Computed values

- TaNBr (space group Cmmm), at 4 GPa: DFT-PBEsol computed band gap 0.00 eV
- GeIn3SbSe7 (space group No. 156): rev-vdW-DF2 (remark: doubtful: the gap is so narrow that the bands may be crossed or inverted) computed band gap 0.11 eV
- YSc5N6 (space group Pmmm), +1.6% biaxial strain in the (001) plane, other dimensions held: PET-MAD-S 1.6 (machine-learned potential) E_strained − E_unstrained 8.513 meV atom⁻¹, mean biaxial stress (tension positive) 6.916 GPa
- FeNi3 (space group No. 166): r²SCAN+rVV10 V/N 10.8 Å^3/atom; vs experimental value: FeNi3 (Pm-3m): volume = 11.14 Å³/atom (diffraction)